First-principles data

[r²SCAN] Sc4Ir7Ge6 (space group Im-3m): one-dimensional rms displacement of Sc atoms at 0 K = 0.049 Å, one-dimensional rms displacement of Ir atoms at 0 K = 0.028 Å, one-dimensional rms displacement of Ge atoms at 0 K = 0.036 Å
[r²SCAN] NaAuF4 (space group I4/mcm): atomic volume = 13.7 Å³/atom [experiment: volume 13.90 Å³/atom (diffraction)]
[r2SCAN+U] La2MgMnO6 (space group C2/m) (remark: has imaginary modes): largest imaginary phonon frequency = -39 cm⁻¹, ω_max = 723 cm⁻¹
[r2SCAN+U] ZnNiSnO4 (space group Imma), at 300 K: lattice thermal conductivity = 25 W/m·K, lattice thermal conductivity κl in the absence of isotopic disorder = 25 W/m·K, κ_lat (grain size 100 nm) = 9.5 W/m·K, phonon thermal diffusivity = 8.7 mm²/s, CV = 2.81 MJ/(m³ K), specific-heat-weighted anharmonic phonon linewidth in percent of frequency = 1.2
[r2SCAN+U] FeScIn2O6 (space group R3): one-dimensional rms displacement of Fe atoms at 298 K = 0.065 Å, one-dimensional rms displacement of Sc atoms at 298 K = 0.065 Å, one-dimensional rms displacement of In atoms at 298 K = 0.064 Å, one-dimensional rms displacement of O atoms at 298 K = 0.074 Å
[r²SCAN] Nb2Co2AlSb (space group I-42d), at 600 K: κph ∥ a = 8.3 W/m·K, lattice thermal conductivity along [010] = 8.3 W/m·K, c-axis lattice thermal conductivity = 7.4 W/m·K
[r2SCAN+rVV10] Rb3FeS3 (space group P2_1/c): rms displacement of S along the a axis at 298 K = 0.147 Å, rms displacement of S along the b axis at 298 K = 0.156 Å, rms displacement of S along c at 298 K = 0.145 Å
[r²SCAN] CsGdP4O12 (space group P2_1/c): specific heat capacity at constant volume cV (T = 298 K) = 0.477 J g⁻¹ K⁻¹
[r²SCAN] ordered Ba0.5Sr0.5MgF4 (space group I-4): no = 1.439, n (E ∥ c) = 1.447
[r²SCAN] ilmenite MgTiO3, at 300 K: frequency at 50% cumulative lattice thermal conductivity = 101 cm⁻¹, frequency at 90% cumulative lattice thermal conductivity = 283 cm⁻¹
[r2SCAN + SOC] NH4AsO2 (space group P2_1/c), positive charge carriers (holes): Seebeck coefficient (1e+18 cm⁻³ doping, 600 K) = 759 uV/K, Seebeck coefficient (1e+19 cm⁻³ doping, 600 K) = 560 uV/K, Seebeck coefficient (1e+20 cm⁻³ doping, 600 K) = 362 uV/K, Seebeck coefficient (1e+21 cm⁻³ doping, 600 K) = 167 uV/K
[r2SCAN+rVV10] 1T-PtSe2 (space group P-3m1) (remark: may be too low, without LO-TO splitting): ω_max = 234 cm⁻¹